DFT results

compound; symmetry; system; theory; remark; result; measured
In₁.₅Sc₀.₅Ge₂O₇; C2/m; statistically disordered mixed crystal; r2SCAN; -; "mixing energy per atom (ΔE_mix) 0.1 meV atom⁻¹; interaction parameter Ω 0.002 eV per shared site; ρ_calc 5.32 g/cm^3; excess volume relative to Vegard's law -0.2 %"; -
Ba₂Sn; Pnma; -; r2SCAN with HSE06 band edges; -; p-type pinning level above the valence band edge -0.35 eV; -
Sr₃SiO₅ (1 0 0); P4/ncc; terminated by Sr over O, from the bulk band edges; HSE06; -; conduction band minimum below the vacuum level -1.14 eV; -
Sc₆Rh₇Al₁₆ (1 1 0); Fm3̄m; terminated by a half layer of Al over 2 Sc and, on the other side, terminated by a half layer of Al over Sc₂Rh₃Al₈; r2SCAN; -; "γ_avg 1.73 J/m2; mean tensile surface stress averaged over in-plane directions 2.0 N/m"; -
PdSnS₄; C2/m; -; r2SCAN+rVV10; -; formation energy per atom -0.40 eV per atom; -
A15 Ta₃Au (1 1 0); Pm3̄n; terminated by Au over Ta; r2SCAN; -; electron work function 4.86 eV; -
L12 Mn₃Ir (1 0 0); Pm3̄m; terminated by MnIr over 2 Mn; r2SCAN; -; electron work function 4.52 eV; -
α-Al2O3; R-3c; Hf on Al's site next to Mg on Al's site; HSE06; -; "spin magnetic moment in the +1 charge state 1 Bohr magnetons; spin magnetic moment in the 0 charge state 0 Bohr magnetons; spin magnetic moment in the -1 charge state 1 Bohr magnetons; spin magnetic moment in the -2 charge state 0 Bohr magnetons"; -
Ca3Bi2Te6; R-3m; (0001) surface, ending in Te over Bi; r2SCAN+rVV10; -; shift of the outer Te atoms toward the vacuum, relative to the slab midplane -0.02 Å; -
D03 FeCo₃ (1 1 1); -; terminated by a half layer of Fe over Co; r2SCAN; -; electron work function 4.20 eV; -
Hf₂ZrAl (1 0 1); P4/mmm; terminated by a half layer of HfAl over HfZr; r2SCAN; -; "shift of the outer Hf atoms toward the vacuum, relative to the slab midplane -0.15 Å; shift of the outer Al atoms toward the vacuum, relative to the slab midplane -0.13 Å"; -
MgMn₃Ru₃As₄ (112̄0); P6̄m2; terminated by As over MnRu; r2SCAN; -; γ_surf 1.52 J/m2; -
Co3Cr4(PO4)6; P-1; (010) surface, ending in O (out of CrO3) over CrO2 (out of CrO3) and P, from the bulk band edges; HSE06; -; conduction band minimum below the vacuum level 3.57 eV; -
Rb₂PbO₃; Pnma; chromium-on-lead substitution; r2SCAN with HSE06 band edges; further charges may be stable; emission linewidth at 300 K for hole capture by the 0 charge state 0.45 eV; -
Sb₂Se₃; C2/m; interstitial hydrogen atom, under the most favorable growth conditions for the defect; r2SCAN+rVV10 with HSE06 band edges; -; formation energy with the Fermi level at midgap 1.27 eV; -
zinc-blende ZnS; F-43m; Na on Zn's site next to a vacancy of Zn; r2SCAN; "the host may rearrange around Na_Zn–v_Zn(0); Na_Zn–v_Zn can rearrange into a lower defect; the host may rearrange around v_Zn(+1)"; binding energy of the complex for Na_Zn[-] + V_Zn[+] → (Na_Zn–V_Zn)[0] (energy released on pairing) 1.16 eV; -
KLi₂BO₃ (1 0 0); Pnma; terminated by K over O; r2SCAN; -; shift of the outer K atoms toward the vacuum, relative to the slab midplane -0.39 Å; -
Pr5Si2O8(SeO3)3F; P-1; Cl on O's site, site 2i at 0.36 0.67 0.09; r2SCAN with HSE06 band edges; -; emission linewidth at 300 K for hole capture by the -1 charge state 0.61 eV; -
Ba₂W₃O₁₀ (0 0 1); C2/m; terminated by WO₂ over 2 O, from the bulk band edges; r2SCAN+U; -; conduction band minimum below the vacuum level 4.84 eV; -
Cd7ZnTe8; F-43m; (110) surface, ending in Te over Cd4Te2 and, on the other side, ending in Cd3ZnTe4 over Te; r2SCAN+rVV10; -; "γ_avg 0.37 J/m2; mean tensile surface stress averaged over in-plane directions 0.3 N/m"; -
beta-Ga2O3; C2/m; Hf on Ga's site next to S on O's site; HSE06; "Hf_Ga–S_O(+5) may not be converged; the host may rearrange around Hf_Ga–S_O(+5); S_O(+4) may not be converged; the host may rearrange around S_O(+4)"; binding energy of the complex for Hf_Ga[+] + S_O[4+] → (Hf_Ga–S_O)[5+] (energy released on pairing) -1.62 eV; -
monoclinic ZrO2; P21/c; La on Zr's site next to Mg on Zr's site; HSE06; the host may rearrange around La_Zr–Mg_Zr(0); binding energy of the complex for neutral defects (energy released on pairing) 1.07 eV; -
Ba2ZnBi2; Ibam; (110) surface, ending in Ba over Bi, from the bulk band edges; r2SCAN+rVV10; -; conduction band minimum below the vacuum level 2.21 eV; -
SrCu₂Sb₂; P4/nmm; neutral vacancy on the strontium sublattice, Sr-rich regime; r2SCAN; -; E_f 3.49 eV; -
Cr₀.₁₂₅Zn₀.₈₇₅O; P6₃mc; statistically disordered mixed crystal; r2SCAN; -; "average first-neighbour Zn–O interatomic distance 1.98 Å; average first-neighbour Cr–O interatomic distance 2.04 Å"; -
cubic La₂O₃; -; vacancy on the oxygen sublattice; HSE06; -; "zero-phonon line for hole capture in charge state +1 3.08 eV; reorganization energy for hole capture by the q = +1 defect 0.71 eV; avg. phonon energy (h⁺ capture at q = +1) 49 meV; Huang–Rhys factor (lower bound) for hole capture in the +1 charge state 14.5; classical hole capture barrier (q = +1) 1.96 eV; peak emission energy E_em for hole capture at charge +1 (if radiative) 2.37 eV"; -
scheelite-type SrMoO₄; -; niobium-on-molybdenum substitution; r2SCAN with HSE06 band edges; further charges may be stable; "acceptor ionization energy (0/-) 1.73 eV; (0/-) thermodynamic transition level below the conduction band edge 3.52 eV"; -
FeTi₄S₈; C2/m; -; r2SCAN; -; volume 18.0 Å3/atom; volume = 17.82 Å³/atom (diffraction)
Sc₂Mo₃Si₄ (0 1 0); Pnma; terminated by Si over Sc; r2SCAN; -; shift of the outer Si atoms toward the vacuum, relative to the slab midplane 0.03 Å; -
C15 LuRh2; Fd-3m; (100) surface, ending in half a plane of Rh over Lu; r2SCAN; -; shift of the outer Rh atoms toward the vacuum, relative to the slab midplane -0.17 Å; -
pectolite (NaCa₂Si₃O₈(OH)); -; silicon self-interstitial; r2SCAN with HSE06 band edges; -; "no. of unpaired electrons for defect charge +4 0.00; no. of unpaired electrons for defect charge +2 0.00; no. of unpaired electrons for defect charge +1 1; no. of unpaired electrons for defect charge 0 0.00; no. of unpaired electrons for defect charge -1 1; no. of unpaired electrons for defect charge -2 0.00"; -
VRhZn (1 0 1); P4/nmm; terminated by a half layer of Rh over VZn; r2SCAN; -; tensile surface stress τ averaged over in-plane directions 4.2 N/m; -